rock salt muriate of potash (Fm-3m) (geometry: r2SCAN-rVV10) was studied in RPA, where its incompressibility equals 21 GPa. Experimentally, KCl (Fm-3m) has a bulk modulus of 18.1 GPa (adiabatic).
dicalcium cuprate (Immm) was studied in r2SCAN+rVV10, where its elastic constant C33 equals 286 GPa, its elastic constant C44 equals 114 GPa and its elastic constant C66 equals 46.3 GPa.
Within r²SCAN, lead tetraborate (Pmn2_1) is found to have an a of 10.864 Å, a lattice constant b of 4.462 Å and a c-axis lattice parameter of 4.251 Å. As measured, it has a = 10.86, b = 4.463, c = 4.251 Å (293 K, diffraction, on the paper's own axes).
Pb4Ga4GeS12 (P-42_1c) was studied in optB88-vdW, where its mean atomic volume equals 24.1 Å³ per atom. Measurements on Pb4Ga4GeS12 (P-421c) find a volume of 23.43 Å³/atom (293 K, diffraction).
Within r2SCANh, rock salt gadolinium monoarsenide is found to have a heat of formation of -1.78 eV/atom. Experimentally, it has a formation enthalpy of -74.4 kcal/mol (NaCl structure).
Within PBE+U, M-type hexaferrite BaM (remark: without LO-TO splitting) is found to have a top zone-centre optical mode of 665 cm^-1. Experiment gives BaFe12O19 (M-type hexaferrite (magnetoplumbite), P63/mmc) a highest zone-centre phonon of 720 cm⁻¹ (film, Raman scattering).
BaMgF4 (Cmc21) was studied in revPBE, where its incompressibility equals 52 GPa. Experimentally, it has a bulk modulus of 60.65 GPa (orthorhombic, 293 K, adiabatic, Hill average of measured single-crystal constants, ultrasonic pulse).
Ba4Au3Ge20 (Pm-3n) was studied in optB86b-vdW, where its a equals 10.875 Å. In the lab, Ba4Au3Ge20 (Pm-3n) shows a = 10.799 Å (diffraction).